compound & space group & system & theory & remark & result & observed \\
\hline
Ti$_2$Ta$_2$Ru$_2$Co$_3$Ni$_3$ & R3m, No. 160 & 1/1 superlattice & HSEsol & - & electronic DOS in a window of about ±0.4 eV centered on the Fermi energy 0.758 states/eV per atom & - \\
Nb2NiPt & P2/m & 4 + 4 superlattice & PBEsol & - & electronic DOS in a window of about ±0.4 eV centered on the Fermi energy 0.891 states/eV per atom & - \\
PtGe$_2$ & Pnnm, No. 58 & - & PBEsol & - & electronic DOS in a window of about ±0.4 eV centered on the Fermi energy 0.369 states/eV per atom & - \\
NbPtSe$_3$Te & P3m1, No. 156 & - & HSE06+D3(BJ) & - & electronic DOS in a window of about ±0.4 eV centered on the Fermi energy 0.288 states/eV per atom & - \\
SrCuGe2 & Cmcm & - & r2SCAN & - & electronic DOS in a window of about ±0.4 eV centered on the Fermi energy 0.333 states/eV per atom & - \\
MoWCo$_8$Pt$_2$ & P-4m2, No. 115 & 1/1 superlattice & PBEsol & - & electronic DOS in a window of about ±0.4 eV centered on the Fermi energy 1.456 states/eV per atom; spin polarisation of the electronic states near the Fermi level -44.18 %; maximum local spin moment 0.772 μB & - \\
Li$_4$CaPbP$_2$H$_2$ & C2/m, No. 12 & 2/2 superlattice & r2SCAN-L & - & electronic DOS in a window of about ±0.4 eV centered on the Fermi energy 0.093 states/eV per atom & - \\
Ru$_2$CuAl$_2$ & I4mm, No. 107 & - & HSE06 & - & electronic DOS in a window of about ±0.4 eV centered on the Fermi energy 0.649 states/eV per atom & - \\
MoSi2-type Au$_2$Al & - & - & PBEsol & - & electronic DOS in a window of about ±0.4 eV centered on the Fermi energy 0.238 states/eV per atom; Hill shear modulus 31.13 GPa; isotropic Young's modulus in the Voigt–Reuss–Hill (VRH) scheme 87.50 GPa; elastic tensor component C$_{11}$ 165.6 GPa; elastic tensor component C$_{12}$ 140.9 GPa; elastic tensor component C$_{13}$ 143.0 GPa & - \\
WRu$_2$In & Fm-3m, No. 225 & - & HSE12s & - & electronic DOS in a window of about ±0.4 eV centered on the Fermi energy 1.095 states/eV per atom & - \\
HfTiCl6 & P-31m & - & EV93 & - & electronic DOS in a window of about ±0.4 eV centered on the Fermi energy 0.451 states/eV per atom & - \\
Ge$_2$BiAsSe$_2$ & Cm, No. 8 & 1/1 superlattice & rev-vdW-DF2 & - & electronic DOS in a window of about ±0.4 eV centered on the Fermi energy 0.187 states/eV per atom & - \\
Nb4Mn3Fe & Pmmm & - & r2SCAN & - & electronic DOS in a window of about ±0.4 eV centered on the Fermi energy 0.526 states/eV per atom; spin polarisation of the electronic states near the Fermi level 28.61 %; maximum local spin moment 1.665 μB & - \\
SrRhNiBiSb & P4/nmm, No. 129 & 1/1 superlattice & r2SCAN & - & electronic DOS in a window of about ±0.4 eV centered on the Fermi energy 0.620 states/eV per atom & - \\
Y$_2$SiGe & C2/m, No. 12 & 4/4 superlattice & PBEsol & - & electronic DOS in a window of about ±0.4 eV centered on the Fermi energy 0.516 states/eV per atom & - \\
V$_3$Mo$_3$Si$_2$ & R-3, No. 148 & 2/2 superlattice & TASK & - & electronic DOS in a window of about ±0.4 eV centered on the Fermi energy 0.446 states/eV per atom & - \\
ZrNiAuSi$_2$ & I-4m2, No. 119 & - & r2SCAN-L & - & electronic DOS in a window of about ±0.4 eV centered on the Fermi energy 0.382 states/eV per atom & - \\
NaFeF$_3$ & Cmcm, No. 63 & - & r2SCAN-L & - & electronic DOS in a window of about ±0.4 eV centered on the Fermi energy 0.388 states/eV per atom; spin polarisation of the electronic states near the Fermi level -100 %; maximum local spin moment 3.663 μB & NaFeF3 (Pnma): ordered moment 4.25 μB (for Fe, at 2 K, by neutron diffraction, on a powder) \\
TaV$_5$ & P-3m1, No. 164 & - & AM05 & - & electronic DOS in a window of about ±0.4 eV centered on the Fermi energy 1.580 states/eV per atom & - \\
Y$_2$AuMg & Fm-3m, No. 225 & - & LAK & - & electronic DOS in a window of about ±0.4 eV centered on the Fermi energy 0.681 states/eV per atom & - \\
La$_2$AlFeO$_6$ & Fm-3m, No. 225 & 1/1 superlattice & PBEsol & doubtful: the run may have ended in a false, metastable or unconverged electronic or spin state & electronic DOS in a window of about ±0.4 eV centered on the Fermi energy 0.528 states/eV per atom; spin polarisation of the electronic states near the Fermi level -26.72 %; maximum local spin moment 2.885 μB & - \\
GdRuPd & Imma & - & r2SCAN & - & electronic DOS in a window of about ±0.4 eV centered on the Fermi energy 0.644 states/eV per atom; spin polarisation of the electronic states near the Fermi level 7.24 %; maximum local spin moment 6.882 μB & - \\
Cu$_2$SnSb & P-6m2, No. 187 & - & MS2 & - & electronic DOS in a window of about ±0.4 eV centered on the Fermi energy 0.370 states/eV per atom & - \\
ZrTl6 & Fm-3m & - & r2SCAN-L & - & electronic DOS in a window of about ±0.4 eV centered on the Fermi energy 0.556 states/eV per atom & - \\
Zr$_8$Rh$_2$CuAg & Pmma, No. 51 & 2/2 superlattice & LDA & - & electronic DOS in a window of about ±0.4 eV centered on the Fermi energy 0.690 states/eV per atom & - \\
La$_4$GeSi$_3$ & Pmm2, No. 25 & - & r2SCAN & - & electronic DOS in a window of about ±0.4 eV centered on the Fermi energy 0.768 states/eV per atom & - \\
Ta$_2$RhAuCo$_2$Cd$_2$ & P-4m2, No. 115 & 1/1 superlattice & WC & - & electronic DOS in a window of about ±0.4 eV centered on the Fermi energy 0.632 states/eV per atom; spin polarisation of the electronic states near the Fermi level -3.88 %; maximum local spin moment 1.032 μB & - \\
HfZrCu2Ga2 & P-3m1 & 1 + 1 superlattice & HSE06 & - & electronic DOS in a window of about ±0.4 eV centered on the Fermi energy 0.490 states/eV per atom & - \\
Ti10VCr & P-62m & 1 + 1 superlattice & PBEsol & - & electronic DOS in a window of about ±0.4 eV centered on the Fermi energy 1.414 states/eV per atom; spin polarisation of the electronic states near the Fermi level 8.11 %; maximum local spin moment 1.774 μB & - \\
Ta$_2$AsP & Imm2, No. 44 & 1/1 superlattice & PBEsol & - & electronic DOS in a window of about ±0.4 eV centered on the Fermi energy 0.197 states/eV per atom & - \\
CdZn$_2$BiSb & P3m1, No. 156 & 3/3 superlattice & r2SCAN & - & electronic DOS in a window of about ±0.4 eV centered on the Fermi energy 0.266 states/eV per atom & - \\
Y$_4$PdPtAl$_2$ & Pmm2, No. 25 & 2/2 superlattice & HLE17 & - & electronic DOS in a window of about ±0.4 eV centered on the Fermi energy 0.978 states/eV per atom & - \\